Cu₄Ni₂Y (101) in I4/mmm, #139, 7.6-Å-thick slab by PBEsol → average DOS within approximately ±0.2 eV of the Fermi level 0.656 states/eV per atom
TiIr8 in I4/mmm, (110) surface, 11.5 Å film by r²SCAN → surface energy γ 2.93 J m-2
KLiZnTe2 in I-4m2, (100) surface, 17.3 Å film by HSEsol → theoretical band gap E_g 2.04 eV
FeRh5Ga4 in P4/mmm, (101) surface, 11.7 Å film by r2SCAN+rVV10 → magnetic moment 0.42 μB per atom
L10 IrTa by LDA → average DOS within approximately ±0.4 eV of the Fermi level 0.725 states/eV per atom
LaAgOSe in P4/nmm, neutral Ag vacancy, 32-atom cell, from the pure elements by r2SCAN+rVV10 → formation energy E_f 0.80 eV
AlWNbTi in F4̄3m, #216 by r²SCAN → volume 16.4 Å³/atom
BeLa3LuS7 in P63, Br substituting for S (site 1 of 3), 1 in 14 by PBEsol (remark: doubtful: the moment doesn't fit the electron count, so bands are partly filled on this k-mesh) → cell spin magnetic moment 0.501 μ_B, largest local spin magnetic moment μ_spin 0.138 μ_B
LaNiRhSn2 in P4/nmm by PBEsol → volume 20.3 Å³/atom
CdZn4Te5 in I-4, neutral Te vacancy (next to 1 Cd and 3 Zn), 30-atom cell, from the pure elements by MACE-MPA-0 (machine-learned potential) → formation energy E_f 2.72 eV
rhombohedral Bi2Te3 in R-3m, sheet, 1 layer by LDA → theoretical band gap E_g 0.88 eV; vs measured: Bi2Te3 (rhombohedral tetradymite, R-3m): band gap 0.14 eV (film, 10 layers, 300 K, ARPES)
W6Ag in R-3 by PBEsol → lowest optical phonon frequency at Γ (imaginary shown as negative) -28.04 cm⁻¹
Hg₂K₂SO₃Cl₄ in P2₁/m, #11, S_Hg⁰ (next to 2 Cl), pure-element reservoirs, 24-atom supercell by r2SCAN+D3(BJ) (remark: doubtful: it includes the strain energy of another functional's geometry) → formation energy E_f 2.92 eV
Bi₂Cu₂LaS₂O₄ in C2/m, #12, Cl_S, site fraction 1/8 by HSE06+D3(BJ) → substitution energy -1.27 eV
Bi₃Ca₅O₁₂ in P6̄2m, #189, v_O⁰ (5-fold site), pure-element reservoirs, 40-atom supercell by PBEsol → formation energy E_f 1.92 eV
BiCdSb in P1, #1 by LDA → average DOS within approximately ±0.4 eV of the Fermi level 0.397 states/eV per atom
NiV₁₂Si₃ in Pmmm, #47, Va_Si⁰ (site 2 of 2), calculated in a cell of 32 atoms by r²SCAN → mean outward relaxation of the nearest neighbours around the defect 0.044 Å, largest atomic shift in the host crystal 0.104 Å
Mo₅W₂Nb₅ in C2/m, #12 by HSE06 → average DOS within approximately ±0.4 eV of the Fermi level 0.494 states/eV per atom
Pd₄Ge in Cmmm, #65, Pd_Ge⁰, supercell of 30 atoms, under germanium-rich conditions by PBEsol → formation energy E_f 3.66 eV
AgBrCl in Cm, #8, two-dimensional crystal, 4 monolayers by rVV10 → theoretical band gap E_g 0.00 eV
Ni2Mo3O8 in P63mc by PBEsol (remark: doubtful: a label or description may not fit the structure that was computed) → heat of formation -1.59 eV atom⁻¹
MnAg₂F₆ in C2/m, #12, Pb_Ag, site fraction 1/6 by TASK → cell spin magnetic moment 10 μ_B, largest local spin magnetic moment μ_spin 3.468 μ_B
Sb₂Se₂Te in R3m, #160, S_Te, site fraction 1/7 by r2SCAN+D3(BJ) → theoretical maximum bandgap in the neighbourhood of the Fermi energy 0.430 eV, theoretical energy of the lowest unoccupied state relative to the highest occupied state 0.430 eV
SnScO₂ in R3̄m, #166, v_Sc⁰, calculated in a cell of 28 atoms by GAM → average DOS within approximately ±0.4 eV of the Fermi level 0.161 states/eV per atom
Cu₄Zr₄SiGe₃As₄ in I4̄2m, #121 by HSE06 (remark: doubtful: it includes the strain energy of another functional's geometry) → heat of formation -0.72 eV atom⁻¹
Th3P4-type zirconium(IV) nitride, Fe_Zr, site fraction 1/12 by r2SCAN+SOC (remark: doubtful: the moment doesn't fit the electron count, so bands are partly filled on this k-mesh) → cell spin magnetic moment 4.136 μ_B, largest local spin magnetic moment μ_spin 3.356 μ_B, largest orbital moment magnitude on any atom 0.013 μ_B
InScSi₂O₇ in C2, #5 by r2SCAN+rVV10 → volume 11.7 Å³/atom
FeScGe (001) in I4/mmm, #139, 12.5-Å-thick slab by PBEsol → average nearest-neighbour interatomic distance 2.497 Å, film thickness t from the outermost nuclear positions 9.734 Å, shortest nearest-neighbor distance 2.420 Å
HgIn2S4 in I41/amd by HSE06 → theoretical maximum bandgap in the neighbourhood of the Fermi energy 1.429 eV, theoretical energy of the lowest unoccupied state relative to the highest occupied state 1.429 eV; vs measured: HgIn2S4 (spinel, Fd-3m): band gap 2.0 eV
NiPtFe₂ in I4/mmm, #139 by r²SCAN → average DOS within approximately ±0.4 eV of the Fermi level 0.593 states/eV per atom, spin polarization P close to the Fermi level -58.01 %, largest local spin magnetic moment μ_spin 3.130 μ_B
Ga₂In₂P₃As in Amm2, #38, Oᵢ⁰, calculated in a cell of 32 atoms by N12-SX → theoretical maximum bandgap in the neighbourhood of the Fermi energy 1.715 eV, theoretical energy of the lowest unoccupied state relative to the highest occupied state 1.715 eV
Ir₆Ti₂B in Fm3̄m, #225, Sc_Ti, site fraction 1/8 by r²SCAN → average DOS within approximately ±0.4 eV of the Fermi level 0.335 states/eV per atom